| Crystal | Space group | System | Method | Result | measured |
|---|---|---|---|---|---|
| monoclinic AlCaO5Ta | C2/c, No. 15 | ion: H, by: interstitial, directions: 1 | HSE06 (on a learned potential's structures, which DFT didn't relax again where its forces were small, with any size correction from that potential's own relaxations, and in HSE06's lattice) | migration barrier for interstitial H along the easiest path, by HSE06 0.65 eV | - |
| FeGa | R-3m | (10-10) surface | r²SCAN | surface energy 1.57 J/m² | - |
| tetragonal Ge3HfZr4 | I4/mcm, No. 140 | - | r²SCAN | shear modulus 59 GPa; Young's modulus 154 GPa | - |
| EuIn31As31S | R3m | - | HSE | calculated band gap 0.41 eV | - |
| trigonal Br2Ge3I4 | P-3m1, No. 164 | - | HSE | calculated band gap 2.14 eV | - |
| Li6Gd2UN6 | P-31m | - | r²SCAN | volume 11.6 Å³ per atom | - |
| cubic FeHf | Pm-3m, No. 221 | - | r²SCAN | shear modulus 85 GPa; Young's modulus 216 GPa | - |
| Ta4FeRu2 | I4/mmm | - | r²SCAN | density 14.66 g/cm³; energy above competing phases 170 meV/atom; cohesive energy 7.15 eV/atom; states at Fermi level 0.78 per eV per atom | - |
| triclinic Cu2Mo4O13 | P-1, No. 2 | - | r²SCAN | bulk modulus 59 GPa | - |
| Si | P2/m | - | r²SCAN | volume 21.4 Å³ per atom | Si (Fd-3m): volume = 20.02 Å³/atom (300 K, diffraction) |
| triclinic Ba2FeS4 | P-1, No. 2 | - | r2SCAN+rVV10 | bulk modulus 42 GPa | - |
| CsK3LaBi3S8 | R-3m | - | r2SCAN+rVV10 | magnetic moment 0.00 μB per atom | - |